First-principles data

| crystal | space group | case | theory | remark | result | measured |
|---|---|---|---|---|---|---|
| SrCaF$_{2}$Br$_{2}$ | P$\bar{1}$ | - | SevenNet-0 (machine-learned potential) | - | volume 27.0 Å³/atom | - |
| HfPtO$_{4}$ | I4$_{1}$md | - | HSEsol | - | bulk modulus 262 GPa | - |
| LaIr$_{3}$Cu$_{2}$ | P6/mmm | - | r2SCAN meta-GGA | - | volume 16.7 Å³/atom | - |
| SrCaMgPAs | Cmc21 | - | DFT-LDA | - | calculated band gap 0.92 eV | - |
| Hg$_{3}$S$_{2}$Se | P31m | fixed Cd$_{3}$S$_{2}$Se cell | r2SCAN meta-GGA | - | mean distance to the nearest neighbour 2.561 Å; mean distance from the Hg site to its 4 nearest neighbours 2.583 Å | - |
| BaCaH$_{2}$O$_{2}$At$_{2}$ | Cm | - | DFT-LDA | - | calculated smallest direct gap 2.789 eV | - |
| Ba$_{2}$NbS$_{2}$Se$_{2}$ | I4/mmm | - | HSE06 hybrid DFT | - | volume 27.1 Å³/atom | - |
| AuCuHgSiS$_{4}$ | I$\bar{4}$ | - | r2SCAN meta-GGA | - | formation energy -0.38 eV/atom | - |
| MgMn$_{2}$O$_{3}$ | C2/m | - | r2SCAN meta-GGA | - | formation energy -2.23 eV/atom | - |
| Pt2Cu2Al | I4/mmm | - | PET-OMat-S (machine-learned potential) | - | lowest optical phonon at the zone centre (negative if imaginary) 70.04 cm⁻¹ | - |
| ZnAsInS4 | Imma | - | r2SCAN meta-GGA | - | formation energy -0.55 eV/atom | - |
| In$_{3}$PAs$_{2}$ | P3m1 | - | DFT (PBEsol) | without LO-TO splitting | highest zone-center phonon 305 cm-1 | - |
| Mo$_{2}$RhPt | Pmmm | - | DFT (PBEsol) | without LO-TO splitting | highest zone-center phonon 227 cm-1 | - |
| tantalum monophosphide | I4$_{1}$md | -3.6% [001] uniaxial strain | r2SCAN meta-GGA | - | lowest optical phonon at the zone centre (negative if imaginary) 144.9 cm⁻¹ | - |
| magnesium tungsten oxide | Cmcm | - | HSE06+BSE | - | binding energy of the lowest direct exciton 2.347 eV; energy of the lowest bright exciton 4.204 eV; refractive index at 589 nm with excitons 1.873 | MgWO4 (P2/c): refractive index 2.016 (at 1064 nm, middle principal value, prisms) |
| Rh$_{2}$Cd$_{3}$In | Fmmm | - | HSE06 hybrid DFT | - | longitudinal speed of sound in a polycrystal 4.332 km/s; transverse speed of sound in a polycrystal 2.365 km/s; elastic Debye temperature 285.2 K | - |
| Ca$_{2}$ThS$_{4}$ | Cmmm | -1.5% [001] uniaxial strain | DFT-LDA | - | calculated smallest direct gap 2.277 eV | - |
| W$_{2}$Ru$_{3}$Cu$_{3}$ | Amm2 | - | PET-OMAD-S (machine-learned potential) | - | formation energy 0.12 eV/atom | - |
| Ta$_{2}$CSn | R$\bar{3}$m | - | MACE-MPA-0 (machine-learned potential) | - | elastic constant C44 65.07 GPa; Poisson's ratio (Hill average) 0.308; longitudinal speed of sound in a polycrystal 4.804 km/s; transverse speed of sound in a polycrystal 2.530 km/s; elastic Debye temperature 332.5 K | - |
| RbCdAs | P4/nmm | - | DFT (PBEsol) | - | formation energy -0.40 eV/atom | - |
| BaAg$_{4}$La | F$\bar{4}$3m | - | PET-OMat-S (machine-learned potential) | - | shear modulus (Hill average) 6.09 GPa; Young's modulus (Hill average) 17.49 GPa; elastic constant C11 54.25 GPa; elastic constant C12 39.78 GPa; elastic constant C44 5.43 GPa; Poisson's ratio (Hill average) 0.435 | - |
| Ba$_{2}$SrHf$_{2}$O$_{7}$ | I4/mmm | - | HISS+SOC | - | volume 15.4 Å³/atom | - |
| Mn2RuGa3 | P4/mmm | - | PBEsol+DMFT | - | largest lasting moment of a d shell in the paramagnet 3.045 μB; largest instantaneous moment of a d shell 3.310 μB | - |
| Cs2ZrCl6 | P-3m1 | +0.5% uniaxial strain along [1-100] | DFT (PBEsol) | without LO-TO splitting | highest zone-center phonon 317 cm-1 | - |
| TaSb2 | I4/mmm | - | MS1 | - | density of states within about 0.2 eV of the Fermi level 0.504 states/eV per atom | - |
| V$_{4}$MoAl | P4/mmm | - | MACE-MPA-0 (machine-learned potential) | - | elastic constant C44 12.91 GPa; Poisson's ratio (Hill average) 0.414; longitudinal speed of sound in a polycrystal 5.848 km/s; transverse speed of sound in a polycrystal 2.242 km/s; elastic Debye temperature 314.3 K | - |
| InGa$_{2}$AlAs$_{4}$ | P3m1 | - | PET-MAD-S 1.6 (machine-learned potential) | - | volume 24.2 Å³/atom | - |
| Sc$_{2}$S$_{2}$Te | Immm | - | TASK | - | hole mass (harmonic mean over directions) 0.319 m_e | - |
| PtZnF6 | R-3 | - | HLE17 | - | calculated smallest direct gap 2.530 eV | - |
| Mg$_{2}$AlTaO$_{6}$ | Fm$\bar{3}$m | - | QSGW | - | calculated smallest direct gap 4.323 eV | - |
| 4H-carborundum | - | - | M05 | - | calculated smallest direct gap 5.202 eV | SiC (3C, F-43m): smallest direct gap 5.8 eV (X5v-X1c critical point transition, assigned with band calculation, reflectivity) |
| InGaAl2P4 | P3m1, trigonal | - | PET-MAD-S 1.6 (machine-learned potential) | - | mean lattice thermal conductivity at 300 K 37.08 W/(m K); lattice thermal conductivity across the c axis at 300 K 44.38 W/(m K); lattice thermal conductivity along the c axis at 300 K 22.48 W/(m K); mean lattice thermal conductivity at 300 K with a single isotope of each element 37.60 W/(m K) | - |